DFT results

formula & space group & system & method & remark & result & measured \\
\hline
YTiIr2Al & I-4m2 & - & r²SCAN & - & density of states within about 0.2 eV of the Fermi energy 0.693 states/eV per atom & - \\
Ti3ReNi2 & P4/mmm & +3% uniaxial strain along [100] & GGA-PBEsol & without LO-TO splitting & highest optical phonon frequency at Γ 311 cm^-1 & - \\
ordered WSe0.5STe0.5 & Cm & [001] axis strained uniaxially by -1% & HSE06 & - & calculated minimum direct band gap 1.097 eV & - \\
MgGeN2 & R-3m & +1.5% biaxial strain in the (10-10) plane & N12 & - & strain energy E_s 5.447 meV/atom; mean in-plane normal stress in the tension-positive convention 6.388 GPa & - \\
SbSeS & Cm & - & rVV10 & - & largest normal-mode wavenumber at the simulation cell's Brillouin-zone center 338.8 cm^-1 & - \\
Ca3GaN3 & P4/mmm & - & r²SCAN & - & density 3.395 g/cm^3; average nearest-neighbor distance ⟨d_NN⟩ 2.096 Å; lattice parameter a 3.558 Å; cell length c 8.961 Å; ⟨d⟩ from the Ga site to its 2 NNs 1.768 Å & - \\
ScIn2Al & P4/mmm & - & r²SCAN & - & electrical resistivity at 300 K 12.1 μΩ·cm & - \\
MgAl2GeN4 & I-42m & +3% biaxial strain in the (100) plane, other dimensions held & AM05 & - & strain energy E_s 23.29 meV/atom; mean in-plane normal stress in the tension-positive convention 10.60 GPa & - \\
zinc-blende ZnS & F-43m & - & r²SCAN+D3(BJ)-ATM & - & V/N 19.3 Å^3/atom & volume = 20.51 Å³/atom (diffraction) \\
CaClI & C2/m & at 1 GPa & HSE06+D3 & - & V/N 33.3 Å^3/atom & - \\
RbTaF6 & Fm-3m & [001] axis strained uniaxially by +1% & r²SCAN & without LO-TO splitting & highest optical phonon frequency at Γ 691 cm^-1 & - \\
KCuGaBO4 & I-4 & - & r²SCAN+D4 & - & V/N 10.7 Å^3/atom & - \\
Ti3Co2Ga3 & P-62m & - & LDA (VWN) & - & calculated electronic band gap 0.00 eV & - \\
Ag2ZnSn & I-4m2 & - & HSE06 & - & calculated electronic band gap 0.00 eV & - \\
BiAsSe3 & R3m & at 1 GPa & BLYP+D3(BJ) & without LO-TO splitting & highest optical phonon frequency at Γ 219 cm^-1 & - \\
LiO & P-62m & at 3 GPa & r²SCAN & - & V/N 7.8 Å^3/atom & LiO (P63/mmc) at ambient pressure: volume = 8.47 Å³/atom (diffraction) \\